Calculated properties

TaSi$_{4}$C$_{5}$ (#156), +1.5% (0001) biaxial strain, out-of-plane dimension fixed
functional: DFT (PBEsol)
electronic DOS in a window of about ±0.2 eV centered on the Fermi energy: 0.257 states/eV per atom
E$_{strained}$ − E$_{unstrained}$: 8.201 meV atom⁻¹
half-trace of the in-plane stress tensor (compression negative): 7.802 GPa

HgNO$_{3}$ (#160)
functional: DFT (PBEsol)
atomic volume: 13.7 Å3/atom
lab value: HgNO3 (P21): volume = 15.12 Å³/atom (diffraction)

AlRe$_{3}$ (#166)
functional: MACE-MPA-0 (machine-learned potential)
atomic volume: 14.6 Å3/atom

TiCoCu$_{2}$ (#47), -0.75% [100] uniaxial strain
functional: DFT (PBE)
atomic volume: 12.5 Å3/atom

ScZn$_{2}$Te$_{3}$H (#187)
functional: PET-MAD-S 1.6 (machine-learned potential)
min. optical phonon freq. at Γ (imag. as negative): 49.53 cm-1

β-cristobalite SiO2 (I-42d)
functional: DFT (PBE)
ΔE$_{f}$: -2.81 eV atom⁻¹
lab value: SiO2 (P3121): formation enthalpy = -910.9 kJ/mol (298 K, Kubaschewski thermochemical tables)

IrHf$_{2}$VO$_{8}$ (#35)
functional: MACE-MPA-0 (machine-learned potential)
bulk elastic modulus: 214 GPa

Ni$_{2}$GaAs (#26), (001) in-plane biaxial strain of +2%
functional: DFT (PBEsol)
electronic DOS in a window of about ±0.2 eV centered on the Fermi energy: 0.383 states/eV per atom
E$_{strained}$ − E$_{unstrained}$: 4.554 meV atom⁻¹
half-trace of the in-plane stress tensor (compression negative): 2.643 GPa

AlN, sheet, -0.8% biaxial strain in its plane
functional: DFT (PBE)
E$_{strained}$ − E$_{unstrained}$: 4.023 meV atom⁻¹
mean in-plane 2D stress (positive = tensile): -1.749 N/m

AsSbSeTe$_{2}$, atomically thin sheet
functional: LAK
conduction band minimum below the vacuum level: 4.17 eV

hexagonal RbMgF$_{3}$, (0001) in-plane biaxial strain of +1.2%
functional: PBE0@PBE
calculated VBM–CBM gap: 9.91 eV

ordered Hf$_{0.5}$Zr$_{0.5}$TaO$_{4}$ (#6), -3% [100] uniaxial strain
functional: r2SCAN meta-GGA
electronic DOS in a window of about ±0.4 eV centered on the Fermi energy: 0.390 states/eV per atom
E$_{strained}$ − E$_{unstrained}$: 7.269 meV atom⁻¹
longitudinal stress in uniaxial tension (+) or compression (−): -6.952 GPa

Ti$_{2}$Nb$_{2}$CN$_{3}$ (#47), -1% [010] uniaxial strain
functional: optB88-vdW
electronic DOS in a window of about ±0.2 eV centered on the Fermi energy: 0.405 states/eV per atom

ZrNi$_{3}$ (#221), lattice parameters set to TiNi$_{3}$ values
functional: DFT (PBEsol)
magnetic moment: 0.00 Bohr magnetons per atom

Hf$_{2}$Zr$_{2}$C$_{3}$N (#166), (0001) in-plane biaxial strain of +2.4%
functional: DFT (PBEsol)
out-of-plane strain ε$_{⊥}$ for the (0001) orientation: -1.295 %

Zn$_{2}$As$_{2}$O$_{7}$ (#12)
functional: DFT (PBE)
average electron effective mass: 0.27 mₑ

AuAgIn (#194), lattice parameters set to AuNiIn values
functional: revPBE
electronic DOS in a window of about ±0.2 eV centered on the Fermi energy: 0.156 states/eV per atom

Ni2Cu3Al3 (P4mm)
functional: DFT (PBEsol)
ΔE$_{f}$: -0.23 eV atom⁻¹

cubic SrTiO$_{3}$
functional: DFT (PBE)
atomic volume: 12.3 Å3/atom
lab value: volume = 11.91 Å³/atom (diffraction)

Nb$_{2}$TiVO$_{8}$ (#8), (001) in-plane biaxial strain of -1.6%
functional: DFT (PBEsol)
magnetic moment: 0.17 Bohr magnetons per atom

Ga$_{4}$As$_{3}$Bi (#25), pressure: 4 GPa
functional: DFT (PBEsol)
atomic volume: 23.3 Å3/atom

BaCl2 (Pnma), -2.25% biaxial strain in the (100) plane
functional: DFT (PBEsol)
directional harmonic mean hole mass ⟨1/m$_{h}$*⟩⁻¹: 1.175 mₑ
E$_{strained}$ − E$_{unstrained}$: 5.763 meV atom⁻¹
half-trace of the in-plane stress tensor (compression negative): -1.444 GPa

Cd$_{2}$ZnTe$_{3}$ (#119)
functional: DFT (PBEsol)
average electron effective mass: 0.06 mₑ

ordered Sn$_{0.875}$Si$_{0.125}$ (#156), +1.5% (10$\bar{1}$0) biaxial strain, out-of-plane dimension fixed
functional: DFT (PBE)
E$_{strained}$ − E$_{unstrained}$: 4.436 meV atom⁻¹
half-trace of the in-plane stress tensor (compression negative): 1.343 GPa

Ru2AsS (Pmm2), at 5 GPa
functional: DFT (PBEsol)
electronic DOS in a window of about ±0.2 eV centered on the Fermi energy: 0.550 states/eV per atom
⟨v$_{F}$⟩: 3.614 10⁵ m/s

MgSiSb2 (P3m1)
functional: AM05
atomic volume: 31.2 Å3/atom

B2 RhIn
functional: DFT-LDA
bulk elastic modulus: 194 GPa

ZrCo2 (Fd-3m), +1.5% biaxial strain in the (001) plane
functional: r2SCAN meta-GGA
electronic DOS in a window of about ±0.2 eV centered on the Fermi energy: 1.243 states/eV per atom
E$_{strained}$ − E$_{unstrained}$: 5.559 meV atom⁻¹
half-trace of the in-plane stress tensor (compression negative): 4.241 GPa

ZrSnSe$_{4}$, atomically thin sheet, uniaxial strain of +0.5% parallel to the shortest primitive vector
functional: DFT (PBEsol)
calculated VBM–CBM gap: 0.00 eV

Ti$_{4}$CN$_{3}$ (#65), (100) in-plane biaxial strain of +0.5%
functional: SevenNet-l3i5 (machine-learned potential)
E$_{strained}$ − E$_{unstrained}$: 0.809 meV atom⁻¹
half-trace of the in-plane stress tensor (compression negative): 2.645 GPa

YSc$_{2}$In$_{3}$N$_{6}$ (#8)
functional: DFT (PBEsol)
calculated E$_{g}$^dir: 1.123 eV

Ba2ZnBi2 (Ibam), -1.5% biaxial strain in the (010) plane
functional: DFT (PBE)
length of lattice vector a: 7.270 Å
b lattice parameter: 14.62 Å
cell length c: 7.087 Å
theoretical density: 6.682 g/cm3
average nearest-neighbor distance: 3.083 Å
min. Zn–1NN distance: 2.878 Å
lab value: Ba2ZnBi2 (Ibam): a = 7.28, b = 14.325, c = 7.089 Å (200 K, diffraction, on the paper's own axes)